Simulation summary

Calculations on the (001) surface of Au3In [Pmmn] (10.2 Å film) with LDA yield a work function of 4.98 eV.

With PBEsol, we obtain for the (001) face of TaW₂ [Fmmm, orthorhombic] (6.8 Å film) a work function of 4.95 eV.

With LDA, we obtain for a two-dimensional structure of Mo₄S₃Te₅ [Pm, monoclinic] (1 layer) (remark: doubtful) a work function of 5.24 eV.

With PBE, we obtain for the (110) surface of CoPt2Ni [Pmmm] (4.3 Å film) a work function of 5.27 eV.

Calculations on the (001) face of rocksalt YO (12.1 Å film) with PBE yield a work function of 2.63 eV.

Calculations on the (100) face of YTiGe [P4/nmm, tetragonal] (10.0 Å film) with PBEsol yield a work function of 3.64 eV.

With PBE, we obtain for the (100) face of Pd₃Fe [Pmmn, orthorhombic] (6.7 Å film) a work function of 4.99 eV.

With PBE, we obtain for a (010)-oriented slab of NbMn (about 11 Å thick ({110} on the underlying cubic axes), with Fe for the outermost Mn) a work function of 4.21 eV.

With r2SCAN, we obtain for the (110) face of ScTaFeCo [P4mm, tetragonal] (6.5 Å film) (remark: doubtful) a work function of 4.18 eV.

Calculations on the (001) face of MnS₂ [Pa3̄, cubic] (5.5 Å film) with PBE yield a work function of 4.62 eV.

With r2SCAN, we obtain for the (101̄0) face of Zr₂InC MAX phase [P6₃/mmc, hexagonal] (8.7 Å film) a work function of 3.64 eV.

With LDA, we obtain for the (10-10) surface of Ni2Ge [P63/mmc] (6.9 Å film) a work function of 4.79 eV.

With r2SCAN, we obtain for the (110) face of face-centered cubic Pt (7.0 Å film) a work function of 5.02 eV. Measurements on it find a work function of 5.84 eV (single crystal, (110) face, field emission).

With PBEsol, we obtain for a (001)-oriented slab of ThN (about 13 Å thick) (remark: doubtful) a work function of 1.75 eV.

Calculations on the (110) face of MnCoPdNi [Pmm2, orthorhombic] (4.2 Å film) with BLYP yield a work function of 4.24 eV.

Calculations on the (001) surface of Pt2GeSi [P21] (5.4 Å film) with r²SCAN+D3(BJ)-ATM+SOC yield a work function of 4.79 eV.

With PBE, we obtain for the (112̄0) face of GaAl₃As₄ [P3̄m1, trigonal] (3.7 Å film) a work function of 5.36 eV.

Calculations on the (001) surface of RhGe [Pnma] (6.5 Å film) with r2SCAN yield a work function of 4.74 eV.

With r2SCAN, we obtain for a (001) film of Ag2Al3 (about 10 Å thick (on the ordered crystal's own axes)) a work function of 4.23 eV.

Calculations on the (110) face of MnCuZn₂ [P4/mmm, tetragonal] (5.8 Å film) with LDA yield a work function of 4.09 eV.

With LDA, we obtain for a two-dimensional structure of 4Ha-NbSe₂ (4 layers) (remark: doubtful: the result may have an error that comes from the set-up or the analysis) a work function of 5.74 eV. In experiments on NbSe2 (P63/mmc), the work function is 5.9 eV.

With PBEsol, we obtain for the (101̄0) face of Ta₂NbP₃ [P6̄2m, hexagonal] (14.8 Å film) a work function of 4.26 eV.

With r2SCAN, we obtain for the (0001) face of hcp Ru (4.3 Å film) a work function of 5.03 eV. Measurements on it find a work function of 5.52 eV (single crystal, (0001) face, photoemission).

With PBEsol, we obtain for the (0001) face of Cu₃Sn [P6₃/mmc, hexagonal] (6.4 Å film) a work function of 4.66 eV.